First-principles data

NbZr (#11)
functional: GGA-PBEsol
ρ: 7.778 g cm⁻³
mean nearest-neighbour distance: 2.825 Å
unit-cell edge length a: 3.021 Å
unit cell dimension b: 4.602 Å
c: 5.773 Å
lattice angle β of the conventional cell: 101.6 °

Be3HgS2Se2 (#25), under biaxial strain of -2% in the (010) plane
functional: HSE06@PBE
calculated direct gap Eg,dir: 2.322 eV

PdNi3Ge2Si2 (Pm)
functional: GGA-PBEsol
ρ: 7.623 g cm⁻³
mean nearest-neighbour distance: 2.335 Å
unit-cell edge length a: 5.384 Å
unit cell dimension b: 3.387 Å
c: 5.781 Å
lattice angle β of the conventional cell: 90.09 °

Ni2Co3Mn3N2 (#99)
functional: GGA-PBEsol
remark: doubtful
energy difference ΔE with respect to the P-4m2 ordered configuration: 17.47 meV/atom

Ga5InAs6 (#156)
functional: MACE-MPA-0+D3(BJ) (machine-learned potential)
lowest q = 0 optical phonon frequency ν_opt (minus sign if imaginary): 31.72 1/cm

VCuI2F (C2/m)
functional: GGA-PBEsol
unit-cell edge length a: 7.942 Å
unit cell dimension b: 7.521 Å
c: 7.671 Å
ρ: 5.741 g cm⁻³
mean nearest-neighbour distance: 2.404 Å
lattice angle β of the conventional cell: 102.1 °

anatase TiO2 (I41/amd), -2.25% uniaxial strain along [001]
functional: r²SCAN
strain-induced change in total energy: 2.632 meV/atom
σ_uniaxial (tensile > 0): -2.779 GPa

GaRu3 (#139), same cell size and shape as Mn3Ga
functional: GGA-PBEsol
mean nearest-neighbour distance: 2.549 Å
mean distance between the ruthenium site and the 12 closest atoms: 2.578 Å

Ni3Sn3Si (Cm)
functional: r²SCAN
near-Fermi-level density of states (DOS, window half-width ≈ 0.2 eV): 0.371 states/eV per atom

thiospinel V2CuS4
functional: GGA-PBEsol
net spin moment: 0.4 Bohr magnetons per atom

AlGaZnO4 (#160)
functional: DFT-LDA
remark: doubtful
mh* (harmonic average over directions): 1.199 mₑ

hcp Ni (P63/mmc)
functional: DFT-LDA
near-Fermi-level density of states (DOS, window half-width ≈ 0.2 eV): 1.972 states/eV per atom
electron spin polarization in an energy window around EF: -82.27 %
maximum local spin moment: 0.665 μB
experiment: Ni (fcc, Fm-3m): ordered moment = 0.6 μB (for Ni, 0 K, neutron diffraction)

Al3NSb2 (#156)
functional: r²SCAN
ρ: 4.162 g cm⁻³
mean nearest-neighbour distance: 2.292 Å
unit-cell edge length a: 3.960 Å
c: 9.941 Å
mean distance between the antimony site and the 4 closest atoms: 2.591 Å

Mo3WS8 (#8), ε_[001] = +1.5%, uniaxial
functional: r2SCAN+D3(BJ)-ATM
calculated direct gap Eg,dir: 1.520 eV

MgZn3O4 (I-42m), -0.75% biaxial strain in the (001) plane
functional: rigid-ion Morse (force field)
strain-induced change in total energy: 0.320 meV/atom
mean in-plane stress (negative in compression): -0.594 GPa

rhodochrosite (manganese carbonate) (#167), under biaxial strain of -0.5% in the (10-10) plane
functional: r²SCAN
remark: doubtful
mh* (harmonic average over directions): 3.710 mₑ

Sn4Si4C5Ge3 (#156), P = 1.5 GPa
functional: rev-vdW-DF2
unit-cell edge length a: 3.427 Å
c: 26.72 Å
ρ: 5.285 g cm⁻³
mean nearest-neighbour distance: 2.096 Å
min. C–1NN distance: 1.836 Å
first-shell C bond distance (max.): 2.163 Å

MoWSe2Te2 (#187)
functional: optB88-vdW
elastic stiffness c44: 12.15 GPa

TaRuO4 (P21/c)
functional: DFT-LDA
remark: doubtful
near-Fermi-level density of states (DOS, window half-width ≈ 0.4 eV): 0.583 states/eV per atom

GaHg2 (#189)
functional: SevenNet-l3i5 (machine-learned potential)
volume: 25 Å³/atom

Ag2TiWS6 (R3)
functional: GGA-PBE
calculated electronic band gap: 0.3 eV

BST50 (BaSrTi2O6) (#225)
functional: LDA+U
calculated direct gap Eg,dir: 2.044 eV
experiment: BaSrTi2O6 (alloy, Pm-3m): smallest direct gap = 3.96 eV (film, optical transmittance)

CSi5 (#156)
functional: GGA-PBE
bulk modulus B0: 98 GPa

magnesium silicon nitride (MgSiN2) (#160), under biaxial strain of +3% in the (0001) plane
functional: HSE06@PBE
calculated electronic band gap: 2.5 eV
experiment: unstrained MgSiN2 (wurtzite-type superstructure, orthorhombic, Pna21): band gap = 5.6 eV (powder, X-ray absorption and emission spectroscopy)